{"formula": "Hf3Si3N8", "sg": "R-3m, rhombohedral", "xc": "GGA-PBE", "D(E) averaged from about 0.4 eV below to about 0.4 eV above EF [states/eV per atom]": 0.051}
{"formula": "CuAl2", "sg": "P-3m1, trigonal", "case": "lattice fixed to that of NiAl2", "xc": "EAM (force field)", "remark": "doubtful: it relaxed to a cell whose proportions differ from the given one's by over 8%; without LO-TO splitting", "highest Γ-point phonon frequency [cm⁻¹]": 282}
{"formula": "cubic double perovskite Ba2BiSbO6", "case": "(001) plane strained biaxially by -1.2%", "xc": "GGA-PBE", "volume per atom [Å^3/atom]": 16.0, "measured": "unstrained Ba2BiSbO6 (Fm-3m): volume 15.79 Å³/atom (diffraction)"}
{"formula": "Ca3WO6", "sg": "R-3", "xc": "PET-MAD-S 1.6+D3(BJ) (machine-learned potential)", "volume per atom [Å^3/atom]": 13.7, "measured": "Ca3WO6 (P21/c): volume 12.91 Å³/atom (diffraction)"}
{"formula": "FeCoB2", "sg": "P2_1/m, monoclinic", "xc": "WC", "net magnetic moment μ [Bohr magnetons per atom]": 0.00}
{"formula": "K2Zn6O7", "sg": "P4_2/mnm, tetragonal", "case": "(100) plane strained biaxially by +1.5%", "xc": "SevenNet-l3i5 (machine-learned potential)", "volume per atom [Å^3/atom]": 13.9, "measured": "unstrained K2Zn6O7 (P42nm): volume 13.20 Å³/atom (diffraction)"}
{"formula": "Hf2TiN3", "sg": "P-3m1, trigonal", "xc": "r²SCAN", "D(E) averaged from about 0.2 eV below to about 0.2 eV above EF [states/eV per atom]": 0.328}
{"formula": "ZnTe2O5", "sg": "Pbcn, orthorhombic", "xc": "GGA-PBEsol", "bulk modulus [GPa]": 68}
{"formula": "MnPd2Ge", "sg": "Fm-3m, cubic", "case": "lattice fixed to that of MnCo2Ge", "xc": "PW91", "calculated energy gap [eV]": 0.00}
{"formula": "Fe2PtCo", "sg": "I4/mmm, tetragonal", "case": "lattice fixed to that of Fe2PtPd", "xc": "DFT-LDA", "D(E) averaged from about 0.2 eV below to about 0.2 eV above EF [states/eV per atom]": 1.071, "mean magnitude of the group velocity on the Fermi surface [10⁵ m/s]": 3.059, "spin polarization near EF [%]": -61.57, "maximum local spin moment [μB]": 2.700}
{"formula": "WMo2", "sg": "C2/m, monoclinic", "case": "(001) plane strained biaxially by +2%", "xc": "EAM (force field)", "volume per atom [Å^3/atom]": 16.1}
{"formula": "HfZrNi2Si4", "sg": "Pm, monoclinic", "xc": "r²SCAN", "remark": "doubtful: it includes the strain energy of another functional's geometry", "formation energy [eV/atom]": -0.60}